PBEsol run on ZrWTi2C4 (space group R-3m, No. 166), (11-20) face, film thickness 4.7 Å finished: workfunction = 3.98 eV
LDA run on LiAg2Ge (space group Fm-3m, No. 225), (110) face, film thickness 4.5 Å finished: workfunction = 4.18 eV
MS2 run on barium (Ba) (space group Fm-3m, No. 225), (111) face, film thickness 3.6 Å (remark: doubtful) finished: workfunction = 2.18 eV [experimental value: Ba (phase not stated): work function 2.52 eV (approximate, surface-state dependent, photoelectric effect)]
PBE run on Ca2Pd2Ge (space group Fdd2, No. 43), (100) face, film thickness 4.9 Å finished: workfunction = 3.39 eV
PBE run on ordered Sn0.5Ge0.5 (space group Pmma, No. 51), (001) face, hydrogen-terminated film, 12.3 Å thick finished: workfunction = 4.49 eV
r2SCAN run on D022-TiGa3 (space group I4/mmm, No. 139), (100) face, film thickness 5.7 Å finished: workfunction = 4.40 eV
LDA run on L12 Fe3Ge, (111) face, film thickness 6.3 Å finished: workfunction = 4.58 eV
PBE+D3 run on LiAg2 (space group P2/m), (001) surface, 20.2 Å film finished: workfunction = 3.43 eV
revPBE run on MoReS3Se (space group Pm, No. 6), free-standing 2D crystal, 1-layer (remark: doubtful) finished: workfunction = 4.45 eV
r2SCAN run on ZrTi3VN5 (space group I4mm, No. 107), (110) face, film thickness 6.5 Å (remark: doubtful) finished: workfunction = 2.85 eV
PBEsol run on Pb3Sn, slab model of the (0001) surface, approx. thickness 11 Å, Cu instead of the outermost Pb finished: workfunction = 4.51 eV
r2SCAN run on Co2PtSi6 (space group P-3m1, No. 164), (10-10) face, film thickness 9.9 Å finished: workfunction = 5.03 eV
PBE run on Pd2GeSi (space group Pmn21), (100) surface, 3.5 Å film finished: workfunction = 4.72 eV
LDA run on TiVSi4 (space group F222), (110) surface, 8.1 Å film finished: workfunction = 4.38 eV
PW91 run on nickel monoaluminide (NiAl) (space group Pmmn, No. 59), (001) face, film thickness 10.2 Å finished: workfunction = 3.86 eV [experimental value: NiAl (Pm-3m): work function 4.8 eV (single crystal, (110) face)]
LDA run on NbWO4 (space group Cm, No. 8), free-standing 2D crystal, 1-layer finished: workfunction = 7.49 eV